Simulation summary

Calculations on InB3P4 in R3m (at 3 GPa) with BLYP yield a volume of 16 Å³ per atom. Calculations on TiZrSi$_2$ in No. 11 (-3% biaxial strain in the (100) plane) with DFT (PBEsol) yield a volume of 15 Å³ per atom. With DFT (PBE), we obtain for Re$_3$B in No. 63 (at 4 GPa) a volume of 12 Å³ per atom. As measured, Re3B (Cmcm) at ambient pressure has a volume of 12.21 Å³/atom (diffraction). Calculations on CrMoSb$_4$ in No. 3 (-1% biaxial strain in the (010) plane) with PET-OMat-S (machine-learned potential) yield a volume of 23 Å³ per atom.